ScZrSb (I4/mmm, #139)
functional: r2SCAN meta-GGA
magnetic moment: 0.0 μB/atom

LiOH (P4/nmm)
functional: DFT (PBE)
magnetic moment: 0.0 μB/atom

Re₃P (C2/m, #12)
functional: DFT (PBE)
magnetic moment: 0.0 μB/atom

V₃MoN₄ (P6₃/mmc, #194)
functional: DFT (PBE)
magnetic moment: 0.0 μB/atom

CeBeSi₂ (Cmcm, #63)
functional: r2SCAN meta-GGA
magnetic moment: 0.0 μB/atom

CsKPt₃Se₄ (Fmm2, #42)
functional: r2SCAN+rVV10
magnetic moment: 0.0 μB/atom

Mn₂Fe₃Co₈Si₃ (Pm-3m, #221)
functional: r2SCAN meta-GGA
magnetic moment: 1.6 μB/atom

MnVSe2 (R3m)
functional: r2SCAN meta-GGA
magnetic moment: 0.0 μB/atom

Gd₃Zn₁₁ (Immm, #71)
functional: DFT (PBE)
magnetic moment: 1.6 μB/atom

α-RbAlF₄ (P4/mbm, #127)
functional: HSE06 hybrid DFT
magnetic moment: 0.0 μB/atom

Rb2LiCoF6 (P-3m1)
functional: r2SCAN+U
magnetic moment: 0.0 μB/atom

ilmenite-type LiNbO₃
functional: DFT (PBE)
magnetic moment: 0.0 μB/atom

ScMn₂Si₂ (I4/mmm, #139)
functional: r2SCAN meta-GGA
magnetic moment: 0.0 μB/atom

SrMgMnBi₂ (P-3m1, #164)
functional: r2SCAN meta-GGA
magnetic moment: 0.0 μB/atom

Na₂CdSe₂ (Pbcn, #60)
functional: r2SCAN meta-GGA
magnetic moment: 0.0 μB/atom

CaCo3O4 (Pmn21)
functional: r2SCAN+U
remark: the magnetic order is undecided
magnetic moment: 0.4 μB/atom

orthorhombic NdFeO₃
functional: r2SCAN+U
remark: 4f moments left out
magnetic moment: 0.0 μB/atom

Ca₂SiB₇ (Pnma, #62)
functional: r2SCAN meta-GGA
magnetic moment: 0.0 μB/atom

SrNiRhSi₂ (I-4m2, #119)
functional: r2SCAN meta-GGA
magnetic moment: 0.0 μB/atom

FeBr2 (C2/m)
functional: r2SCAN+U+rVV10
magnetic moment: 0.0 μB/atom
experiment: FeBr2 (P-3m1): saturation moment per atom = 1.416 μB (in a saturating field, 4.2 K, magnetization above the metamagnetic transition at 3.15 T)

LaAsS (P4/nmm, #129)
functional: r2SCAN meta-GGA
magnetic moment: 0.0 μB/atom

Pa₂Mo₂O₁₁ (Pmm2, #25)
functional: r2SCAN meta-GGA
magnetic moment: 0.0 μB/atom

LiInSi₂Se₆ (I-42d, #122)
functional: r2SCAN+rVV10
magnetic moment: 0.0 μB/atom

Co₆Fe₃Ge₃O₁₆ (Cm, #8)
functional: r2SCAN+U
remark: the magnetic order is undecided
magnetic moment: 0.9 μB/atom